Calculated properties

Crystal & Symmetry & Case & Functional & Result & measured \\
\hline
PdW18S35 & P3m1 & - & HSE06 hybrid DFT & calculated band-gap energy 1.53 eV & - \\
ThRuGaH2 & P63/mmc & - & r2SCAN meta-GGA & volume 13.6 Å3/atom & - \\
La2Mo3O12 & P-421m & - & r2SCAN meta-GGA & net spin moment 0.00 Bohr magnetons per atom & - \\
Au3AlO2 & R-3m & - & r2SCAN meta-GGA & net spin moment 0.00 Bohr magnetons per atom & - \\
nickel digermanide (NiGe2) & Cmce & (1 0 1) slab, NM calculation & r2SCAN meta-GGA & surface energy 0.81 J m-2 & - \\
Ca5Al2As6 & Pbam & H interstitial & r2SCAN+rVV10, against HSE06's band edges & E_f(H_i⁺, EF = E_VBM) 1.09 eV & - \\
Sc9Sb3N8 & P-3m1 & - & DFT (PBEsol) & net spin moment 0.00 Bohr magnetons per atom & - \\
Rh2TaIn & I4/mmm & - & r2SCAN meta-GGA & B0 222 GPa & - \\
Mn2Si(P2O7)2 & C2/c & - & r2SCAN+U & volume 12.5 Å3/atom & volume 12.35 Å³/atom (diffraction) \\
Na4TeO5 & P-1 & - & r2SCAN+rVV10 & net spin moment 0.00 Bohr magnetons per atom & - \\
ThHf2O6 & P-31m & - & r2SCAN meta-GGA & B0 176 GPa & - \\
Tb2CdS4 & Fd-3m & - & r2SCAN meta-GGA & volume 25.6 Å3/atom & - \\
(0 1 1) CuInHfS4 surface & Imma & - & r2SCAN+rVV10 & surface energy 0.68 J m-2 & - \\
TaNi4Pb & P4/nmm & (001) surface & r2SCAN meta-GGA & r2SCAN energy change on adsorption of H2S without dissociation -0.12 eV & - \\
K2(SH)(SeH) & Pm & - & HSE06 hybrid DFT & calculated smallest valence-to-conduction band separation at the same k-point 3.99 eV; calculated fundamental gap including spin–orbit effects 3.90 eV; density 2.10 g/cm³; E_hull (compound itself excluded from the hull) 3 meV per atom & - \\
Ta4Mo9Sb2As2 & C2/m & no spin & r2SCAN meta-GGA & density 11.19 g/cm³; cohesion energy 5.61 eV atom⁻¹; DOS at EF 0.536 per eV per atom & - \\